Relaxed structures from a DFT study of interstitial Pd in As2Se3 (C2/m)

They can include metastable forms and reference structures, such as a clean host or a free molecule. Learned potentials proposed many of the starting structures, and made any amorphous part.

A periodic cell (20 As, 1 Pd and 30 Se atoms, charge +3, net moment 1 μB), relaxed in DD-RSH-CAM:
51
Lattice="-0.8078 0 9.4708 6.8407 -9.333 0.0162 6.8407 9.333 0.0162" pbc="T T T"
Se 5.074 -5.621 0.281
Se 5.071 -1.843 0.283
Se 11.811 -0.007 0.293
Se 4.968 1.875 0.276
Se 4.941 5.602 0.562
As 9.381 -3.728 1.166
As 2.791 -1.895 1.298
As 9.486 0.071 1.301
As 2.64 1.796 1.284
As 9.634 3.76 1.314
Se 7.052 -7.451 2.728
Se 7.046 -0.012 2.722
Se 7.181 3.839 2.741
Se 6.982 -3.733 2.77
Se 7.175 7.357 2.75
Se 10.222 -1.82 3.109
Se 3.392 3.687 3.093
Pd 5.109 5.601 3.101
Se 3.616 -3.734 3.225
Se 3.399 0.073 3.274
Se 10.239 1.791 3.292
As 8.004 -5.532 4.104
As 7.992 -1.929 4.099
As 1.14 0.046 4.084
As 7.976 1.823 4.094
As 8.269 5.598 4.175
As 4.829 -5.602 5.379
As 4.829 -1.864 5.382
As 11.674 0.008 5.402
As 4.834 1.858 5.389
As 4.844 5.599 5.529
Se 9.395 -3.732 6.139
Se 2.613 -1.868 6.299
Se 9.456 3.733 6.317
Se 9.454 -0.081 6.379
Se 2.612 1.95 6.36
Se 5.788 -3.733 6.738
Se 5.859 3.741 6.722
Se 5.859 7.455 6.722
Se 5.777 -7.497 6.761
Se 5.774 0.028 6.768
As 3.403 -3.735 8.1
As 10.133 -1.748 8.182
As 3.39 -0.038 8.167
As 10.233 1.905 8.181
As 3.289 3.614 8.169
Se 7.842 -5.659 9.108
Se 7.844 -1.808 9.106
Se 1.037 -0.093 9.191
Se 7.882 1.959 9.204
Se 7.944 5.597 9.26

A periodic cell (20 As, 1 Pd and 30 Se atoms, charge +2), relaxed in DD-RSH-CAM:
51
Lattice="-0.8078 0 9.4708 6.8407 -9.333 0.0162 6.8407 9.333 0.0162" pbc="T T T"
Se 5.082 -5.6 0.248
Se 5.082 -1.863 0.25
Se 11.805 -0.002 0.32
Se 4.965 1.87 0.301
Se 4.971 5.605 0.621
As 9.422 -3.729 1.235
As 2.788 -1.885 1.277
As 9.496 0.032 1.345
As 2.656 1.832 1.326
As 9.627 3.749 1.292
Se 7.018 -7.477 2.711
Se 6.941 -3.736 2.715
Se 7.009 0.018 2.703
Se 7.205 3.792 2.75
Se 7.201 7.396 2.752
Se 3.316 3.7 3.135
Pd 5.18 5.606 3.109
Se 3.619 -3.736 3.24
Se 10.135 -1.831 3.155
Se 3.426 0.087 3.272
Se 10.27 1.775 3.29
As 7.914 -5.561 4.066
As 7.893 -1.898 4.062
As 1.165 0.038 4.08
As 8.007 1.825 4.092
As 8.274 5.594 4.174
As 4.82 -5.61 5.364
As 4.818 -1.856 5.368
As 11.675 0.003 5.404
As 4.835 1.864 5.39
As 4.878 5.6 5.515
Se 9.44 -3.73 6.149
Se 2.605 -1.849 6.274
Se 9.448 3.716 6.291
Se 9.458 -0.097 6.399
Se 2.617 1.966 6.381
Se 5.795 -7.499 6.732
Se 5.769 -3.734 6.726
Se 5.79 0.032 6.74
Se 5.885 3.74 6.714
Se 5.883 7.459 6.715
As 3.397 -3.735 8.093
As 10.139 -1.76 8.192
As 3.371 -0.031 8.177
As 10.212 1.896 8.193
As 3.296 3.628 8.176
Se 7.862 -5.642 9.121
Se 7.862 -1.828 9.12
Se 1.042 -0.107 9.169
Se 7.885 1.975 9.179
Se 7.934 5.598 9.265

A periodic cell (20 As, 1 Pd and 30 Se atoms, charge +1, net moment 1 μB), relaxed in DD-RSH-CAM:
51
Lattice="-0.8078 0 9.4708 6.8407 -9.333 0.0162 6.8407 9.333 0.0162" pbc="T T T"
Se 5.076 -5.602 0.236
Se 5.078 -1.863 0.237
Se 11.812 0.007 0.338
Se 4.972 1.863 0.323
Se 4.957 5.603 0.485
As 9.442 -3.732 1.247
As 2.789 -1.872 1.274
As 9.508 0.005 1.334
As 2.668 1.862 1.318
As 9.627 3.74 1.287
Se 7.008 -7.49 2.704
Se 6.935 -3.735 2.679
Se 7.005 0.026 2.7
Se 7.203 3.77 2.743
Se 7.203 7.428 2.743
Pd 5.237 5.605 3.109
Se 3.606 -3.735 3.235
Se 10.13 -1.841 3.172
Se 3.432 0.071 3.249
Se 3.297 3.707 3.156
Se 10.273 1.792 3.268
As 7.888 -5.58 4.035
As 7.88 -1.886 4.032
As 1.186 0.026 4.076
As 8.025 1.838 4.09
As 8.253 5.597 4.152
As 4.805 -5.612 5.354
As 4.806 -1.853 5.357
As 11.674 -0.007 5.427
As 4.836 1.874 5.413
As 4.933 5.601 5.575
Se 9.491 -3.732 6.245
Se 2.593 -1.848 6.272
Se 2.614 1.93 6.346
Se 9.433 3.716 6.286
Se 9.452 -0.062 6.362
Se 5.783 -7.486 6.738
Se 5.76 -3.734 6.709
Se 5.783 0.019 6.743
Se 5.867 3.703 6.814
Se 5.863 7.498 6.816
As 3.381 -3.735 8.102
As 10.158 -1.801 8.191
As 3.362 -0.006 8.172
As 10.201 1.87 8.187
As 3.316 3.667 8.176
Se 7.861 -5.627 9.124
Se 7.861 -1.843 9.124
Se 1.049 -0.084 9.177
Se 7.889 1.949 9.189
Se 7.927 5.598 9.248

A periodic cell (20 As, 1 Pd and 30 Se atoms), relaxed in DD-RSH-CAM:
51
Lattice="-0.8078 0 9.4708 6.8407 -9.333 0.0162 6.8407 9.333 0.0162" pbc="T T T"
Se 5.118 -5.515 0.214
Se 4.949 -1.766 0.278
Se 11.928 0.033 0.36
Se 4.878 1.881 0.43
Se 4.999 5.53 0.356
As 9.638 3.816 1.139
As 9.617 -0.029 1.245
As 2.631 -1.958 1.252
As 2.606 1.775 1.382
As 9.337 -3.759 1.503
Se 6.977 -3.376 2.503
Se 7.117 0.253 2.711
Se 7.137 3.718 2.743
Se 7.042 7.366 2.685
Se 7.025 -7.631 2.925
Se 3.446 -3.65 3.091
Se 3.395 -0.039 3.127
Se 10.205 -1.823 3.242
Se 3.355 3.748 3.22
Se 10.407 1.845 3.355
As 7.911 -1.722 3.978
As 8.069 5.58 4.032
As 1.198 -0.19 4.095
As 8.096 1.956 4.147
As 8.171 -6.035 4.435
Pd 6.445 -4.363 4.76
As 4.705 -6.03 5.063
As 11.671 -0.187 5.404
As 4.774 1.958 5.354
As 4.955 -1.722 5.523
As 4.801 5.582 5.467
Se 2.464 1.849 6.15
Se 2.662 -1.822 6.262
Se 9.52 3.75 6.28
Se 9.424 -3.649 6.412
Se 9.475 -0.038 6.378
Se 5.844 -7.629 6.573
Se 5.747 0.25 6.791
Se 5.731 3.721 6.758
Se 5.825 7.368 6.816
Se 5.893 -3.374 7.003
As 3.533 -3.763 7.999
As 10.265 1.774 8.12
As 10.238 -1.961 8.253
As 3.251 -0.032 8.255
As 3.233 3.814 8.37
Se 0.941 0.03 9.143
Se 7.993 1.878 9.072
Se 7.921 -1.768 9.224
Se 7.872 5.527 9.15
Se 7.751 -5.517 9.29

A periodic cell (20 As, 1 Pd and 30 Se atoms, charge +2, net moment 2 μB), relaxed in DD-RSH-CAM:
51
Lattice="-0.8078 0 9.4708 6.8407 -9.333 0.0162 6.8407 9.333 0.0162" pbc="T T T"
Se 5.058 -5.616 0.269
Se 5.057 -1.85 0.271
Se 11.81 0.011 0.301
Se 4.968 1.858 0.288
Se 4.936 5.602 0.4
As 9.402 -3.73 1.147
As 2.784 -1.886 1.283
As 9.493 0.061 1.287
As 2.649 1.808 1.27
As 9.625 3.754 1.297
Se 7.011 -3.733 2.748
Se 7.053 -7.442 2.755
Se 7.052 -0.024 2.753
Se 7.169 3.827 2.75
Se 7.167 7.376 2.756
Se 10.243 -1.814 3.143
Se 3.403 3.676 3.129
Pd 5.122 5.598 3.115
Se 3.613 -3.734 3.207
Se 3.403 0.047 3.244
Se 10.242 1.819 3.263
As 8.015 -5.545 4.095
As 8.013 -1.921 4.094
As 1.167 0.036 4.091
As 8.003 1.832 4.104
As 8.265 5.6 4.157
As 4.818 -5.598 5.372
As 4.819 -1.867 5.374
As 11.667 0.003 5.426
As 4.829 1.863 5.413
As 4.886 5.599 5.609
Se 9.441 -3.733 6.242
Se 2.6 -1.868 6.284
Se 9.438 -0.036 6.336
Se 2.598 1.902 6.319
Se 9.441 3.736 6.3
Se 5.789 -3.733 6.718
Se 5.767 -7.477 6.765
Se 5.769 0.009 6.769
Se 5.834 3.698 6.826
Se 5.833 7.501 6.825
As 3.381 -3.734 8.1
As 10.146 -1.78 8.173
As 3.375 -0.023 8.153
As 10.216 1.889 8.167
As 3.304 3.645 8.16
Se 7.835 -5.641 9.108
Se 7.835 -1.827 9.107
Se 1.036 -0.067 9.182
Se 7.876 1.932 9.199
Se 7.933 5.598 9.22

A periodic cell (20 As and 30 Se atoms), relaxed in HSE06:
50
Lattice="-0.8078 0 9.4708 6.8407 -9.333 0.0162 6.8407 9.333 0.0162" pbc="T T T"
Se 5.083 -5.524 0.238
Se 4.982 -1.787 0.246
Se 11.903 -0.01 0.319
Se 4.915 1.877 0.332
Se 4.985 5.548 0.3
As 9.616 3.775 1.23
As 2.684 -1.931 1.289
As 9.61 -0.058 1.317
As 2.652 1.775 1.342
As 9.433 -3.801 1.441
Se 7.153 0.087 2.735
Se 7.162 3.718 2.724
Se 7.101 7.436 2.733
Se 7.138 -3.673 2.757
Se 7.081 -7.493 2.887
Se 3.445 0.016 3.139
Se 3.48 -3.671 3.159
Se 3.448 3.741 3.184
Se 10.287 -1.836 3.25
Se 10.388 1.91 3.381
As 8.039 -1.836 4.07
As 1.263 -0.053 4.119
As 8.103 1.904 4.122
As 8.091 5.598 4.052
As 8.161 -5.736 4.25
As 4.716 -5.738 5.254
As 4.838 -1.836 5.435
As 11.614 -0.054 5.387
As 4.775 1.904 5.383
As 4.787 5.599 5.455
Se 2.49 1.913 6.124
Se 9.398 -3.672 6.346
Se 2.589 -1.835 6.253
Se 9.428 3.742 6.318
Se 9.432 0.016 6.367
Se 5.796 -7.494 6.618
Se 5.738 -3.673 6.749
Se 5.725 0.087 6.77
Se 5.715 3.719 6.781
Se 5.778 7.436 6.772
As 3.444 -3.802 8.064
As 10.191 -1.934 8.216
As 3.265 -0.06 8.187
As 10.224 1.772 8.163
As 3.262 3.771 8.277
Se 0.973 -0.013 9.186
Se 7.962 1.875 9.174
Se 7.89 5.547 9.207
Se 7.795 -5.528 9.266
Se 7.895 -1.789 9.258

A periodic cell (20 As, 1 Pd and 30 Se atoms), relaxed in DD-RSH-CAM with forces of up to 0.12 eV/Å left:
51
Lattice="-0.8078 0 9.4708 6.8407 -9.333 0.0162 6.8407 9.333 0.0162" pbc="T T T"
Se 5.113 5.688 0.204
Se 11.781 0.102 0.294
Se 5.085 1.897 0.341
Se 4.876 -5.582 0.427
Se 4.98 -1.938 0.362
As 9.643 -3.66 1.145
As 2.783 1.836 1.241
As 9.472 -0.098 1.282
As 9.447 3.633 1.408
As 2.493 -1.891 1.492
Se 6.991 7.828 2.505
Se 7.117 -7.208 2.711
Se 7.145 -3.748 2.744
Se 7.034 -0.101 2.689
Se 7.025 3.563 2.927
Se 10.3 -1.788 3.113
Se 10.241 1.835 3.148
Se 3.341 -3.707 3.219
Se 3.369 0.051 3.232
Se 3.571 3.711 3.34
As 8.079 -1.882 4.037
As 1.08 0.158 3.969
As 8.045 1.674 4.111
As 8.102 -5.513 4.154
As 8.167 5.156 4.439
Pd 6.434 6.834 4.746
As 4.707 5.155 5.066
As 4.775 -5.513 5.348
As 4.835 1.673 5.392
As 4.802 -1.881 5.462
As 11.802 0.155 5.531
Se 9.309 3.716 6.169
Se 9.533 -3.709 6.282
Se 9.514 0.05 6.271
Se 2.583 -1.793 6.39
Se 2.64 1.831 6.358
Se 5.849 3.562 6.579
Se 5.755 -7.21 6.793
Se 5.725 -3.746 6.761
Se 5.84 -0.1 6.818
Se 5.89 7.822 6.994
As 10.387 -1.889 8.008
As 3.429 3.636 8.097
As 3.403 -0.101 8.227
As 10.094 1.841 8.267
As 3.232 -3.656 8.363
Se 8.001 -5.587 9.08
Se 7.903 -1.939 9.146
Se 1.095 0.103 9.208
Se 7.792 1.896 9.16
Se 7.761 5.685 9.3

A periodic cell (20 As, 1 Pd and 30 Se atoms), relaxed in r2SCAN+rVV10:
51
Lattice="-0.8078 0 9.4708 6.8407 -9.333 0.0162 6.8407 9.333 0.0162" pbc="T T T"
Se 11.8 0.103 0.302
Se 5.111 5.664 0.259
Se 4.915 -5.587 0.418
Se 4.997 -1.935 0.384
Se 5.091 1.901 0.37
As 9.616 -3.667 1.172
As 9.467 -0.071 1.262
As 2.764 1.846 1.251
As 9.455 3.663 1.385
As 2.533 -1.895 1.46
Se 6.96 7.797 2.493
Se 7.077 -7.233 2.686
Se 7.093 -3.745 2.712
Se 7.004 -0.093 2.66
Se 7.016 3.593 2.889
Se 10.268 -1.793 3.127
Se 3.355 -3.703 3.215
Se 3.369 0.031 3.221
Se 10.225 1.832 3.155
Se 3.54 3.714 3.302
As 8.032 -1.88 4.026
As 1.065 0.124 3.959
As 8.06 -5.52 4.114
As 8.01 1.687 4.087
As 8.164 5.175 4.44
Pd 6.437 6.854 4.75
As 4.71 5.174 5.065
As 4.815 -5.519 5.391
As 4.87 1.687 5.42
As 4.849 -1.88 5.478
As 11.813 0.121 5.542
Se 9.337 3.72 6.208
Se 9.52 -3.703 6.287
Se 9.51 0.03 6.28
Se 2.613 -1.796 6.377
Se 2.654 1.828 6.351
Se 5.859 3.593 6.619
Se 5.796 -7.236 6.816
Se 5.784 -3.742 6.793
Se 5.876 -0.092 6.846
Se 5.92 7.791 7.008
As 10.347 -1.892 8.042
As 3.42 3.663 8.121
As 3.411 -0.072 8.243
As 3.262 -3.666 8.333
As 10.111 1.849 8.251
Se 7.96 -5.589 9.086
Se 7.882 -1.937 9.123
Se 7.785 1.899 9.133
Se 1.079 0.099 9.197
Se 7.766 5.663 9.243

A periodic cell (20 As, 1 Pd and 30 Se atoms, charge +1, net moment 1 μB), relaxed in r2SCAN+rVV10:
51
Lattice="-0.8078 0 9.4708 6.8407 -9.333 0.0162 6.8407 9.333 0.0162" pbc="T T T"
Se 4.966 -5.598 0.276
Se 5.003 -1.934 0.326
Se 11.845 0.069 0.343
Se 5.026 1.846 0.398
Se 5.026 5.623 0.397
As 9.546 -3.679 1.335
As 2.66 -1.867 1.31
As 9.5 -0.001 1.325
As 2.707 1.813 1.319
As 9.483 3.732 1.392
Se 6.975 -7.503 2.665
Se 6.977 -3.694 2.666
Se 7.063 -0.015 2.745
Se 7.062 7.481 2.744
Se 7.082 3.733 2.779
Se 3.402 0.062 3.146
Se 3.433 -3.715 3.206
Se 10.246 -1.928 3.161
Se 10.274 1.847 3.222
Se 3.372 3.734 3.271
As 7.914 -5.599 3.942
As 8.008 -1.873 4.082
As 1.163 0.008 4.064
As 8.052 1.855 4.136
As 8.051 5.61 4.135
As 4.643 -5.601 5.352
As 4.876 -1.834 5.425
As 11.718 -0.035 5.442
As 5.008 1.884 5.482
As 5.012 5.583 5.484
Se 2.616 -1.792 6.235
Se 9.458 -0.074 6.25
Se 9.565 -3.728 6.342
Se 2.723 1.864 6.325
Se 9.289 3.733 6.275
Pd 7.639 -5.598 6.389
Se 5.727 -7.419 6.771
Se 5.726 -3.784 6.771
Se 5.891 -0.025 6.824
Se 5.894 7.489 6.828
Se 5.944 3.732 6.854
As 3.267 -3.735 8.213
As 10.208 -1.869 8.189
As 3.367 0.003 8.172
As 10.109 1.87 8.232
As 3.444 3.734 8.259
Se 7.892 -5.601 9.012
Se 7.882 -1.877 9.166
Se 1.04 0.009 9.152
Se 7.794 1.858 9.234
Se 7.794 5.607 9.234
